Calculated properties

Q: What does r2SCAN give for Ge2 Ru1 [C2/m] (at 10 gigapascals)?
A: The unit-cell edge length a is 8.871 angstrom, the b-axis lattice constant is 3.019 angstrom, the unit cell dimension c is 7.542 angstrom, the mass density is 9.263 g/cm3, the mean NN distance is 2.447 angstrom and the shortest Ru–neighbor distance in the first coordination shell is 2.458 angstrom.

Task: estimate the r2SCAN result for orthorhombic BaSi2 [Pnma].
Answer: unit-cell edge length a 9.048 angstrom, b-axis lattice constant 6.751 angstrom, unit cell dimension c 11.60 angstrom, mass density 3.627 g/cm3 and mean NN distance 2.732 angstrom
When BaSi2 (Pnma) is measured, a = 8.92, b = 6.75, c = 11.57 Å (diffraction, on the paper's own axes) and the density is 3.68 g/cm³ (orthorhombic BaSi2 type).

Q: What does r2SCAN+D3(BJ) give for O8 Pt1 S1 Se1 [Cm] (-0.8% (010) biaxial strain)?
A: The unit-cell edge length a is 9.686 angstrom, the b-axis lattice constant is 6.801 angstrom, the unit cell dimension c is 4.616 angstrom, the mass density is 4.830 g/cm3, the mean NN distance is 1.606 angstrom and the shortest O–neighbor distance in the first coordination shell is 1.416 angstrom.

Task: estimate the r2SCAN result for As2 In7 Sb5 [R3m].
Answer: unit-cell edge length a 4.549 angstrom, unit cell dimension c 78.00 angstrom, mass density 5.569 g/cm3 and mean NN distance 2.753 angstrom

Task: estimate the r2SCAN result for Ir1 Mo1 Rh1 V1 [Pmmm].
Answer: unit-cell edge length a 3.790 angstrom, b-axis lattice constant 3.851 angstrom, unit cell dimension c 3.860 angstrom, mass density 13.03 g/cm3 and mean NN distance 2.702 angstrom

Task: estimate the r2SCAN result for Pb5 Sr1 Te6 [C2/m] (+3% (010) biaxial strain).
Answer: unit-cell edge length a 8.291 angstrom, b-axis lattice constant 13.65 angstrom, unit cell dimension c 8.287 angstrom, mass density 7.095 g/cm3, mean NN distance 3.276 angstrom and shortest Sr–neighbor distance in the first coordination shell 3.339 angstrom

Task: estimate the r2SCAN result for BaPbLu4O8 [Amm2] (-1.5% biaxial strain in the (001) plane).
Answer: unit-cell edge length a 11.05 angstrom, b-axis lattice constant 3.295 angstrom, unit cell dimension c 11.13 angstrom, mass density 9.603 g/cm3, mean NN distance 2.243 angstrom and shortest Pb–neighbor distance in the first coordination shell 2.405 angstrom

Q: What does HSE06 give for H4 Pt1 Sr2 [I4/mmm] (+2% (001) biaxial strain)?
A: The unit-cell edge length a is 3.913 angstrom, the unit cell dimension c is 13.90 angstrom, the mass density is 5.840 g/cm3, the mean NN distance is 2.100 angstrom, the shortest Sr–neighbor distance in the first coordination shell is 2.437 angstrom and the longest Sr–neighbour distance in the first coordination sphere is 2.792 angstrom.